Computed values

PET-OMat-S (machine-learned potential) gives the Ti-Li compound Ti₂Li in P6₃/mmc a compression modulus of 74 GPa.
LAK gives beta-PbLi a cell volume per atom of 24.1 A^3/atom. When it is measured, the volume is 21.84 Å³/atom (diffraction).
DFT (LDA) gives scheelite-type lead tungsten oxide a cell volume per atom of 14.2 A^3/atom. As measured, it has a volume of 14.91 Å³/atom (diffraction).
DFT-PBEsol predicts that zirconium titanium carbide (ZrTiC) in R3m has a unit cell dimension a of 3.186 Å, a lattice parameter c of 15.10 Å, a mass density of 5.673 g/cc and an average nearest-neighbor distance of 2.167 Å.
DFT-PBEsol gives Rb2PdC2 in P-3m1 (on the lattice of K2PdC2) a static relative permittivity of 10.1.
rSCAN predicts that FeSeS in P2/m (superlattice with 1/1 periodicity) (remark: doubtful: it includes the strain energy of another functional's geometry) has a ΔE_f of -0.36 eV atom⁻¹.
r2SCAN+D3(BJ) gives B3 aluminium arsenide (+1.6% [001] uniaxial strain) an energy relative to the unstrained structure of 1.429 meV atom⁻¹ and a σ_uniaxial (tensile > 0) of 1.346 GPa.
DFT-PBE gives molybdenum monophosphide (MoP) in P6̄m2 (at 6 GPa) a basal-plane ρλ of 12.37 10⁻¹⁶ Ω m² and a ρλ along the c-axis of 8.870 10⁻¹⁶ Ω m².
PET-OMAD-S (machine-learned potential) gives the Ru-Rh-Al compound RuRh₂Al₃ in P3̄m1 a shear modulus (VRH average) of 111.7 GPa, a Young's modulus (Voigt–Reuss–Hill average) of 281.5 GPa, a maximum zone-centre vibrational frequency of the computational cell of 325.3 cm^-1, an enthalpy of mixing ΔH_mix from the Pm3̄m end members RuAl and RhAl of -41.23 meV atom⁻¹, an isotropic Poisson ratio (VRH) of 0.260 and a longitudinal sound velocity v_l (polycrystalline) of 6.476 km/s.
MACE-MPA-0 (machine-learned potential) predicts that NiAs-type MgSe in P63/mmc has a total energy with respect to the NaCl-type structure of 7.01 meV atom⁻¹.
GW (G0W0 from PBEsol) predicts that ordered Sc₀.₅Ga₀.₅N in P3m1 has a calculated minimum vertical band gap of 3.212 eV.
DFT-PBE gives zirconium tantalum boride (ZrTa₂B₆) in R3̄m a cell volume per atom of 9.5 A^3/atom.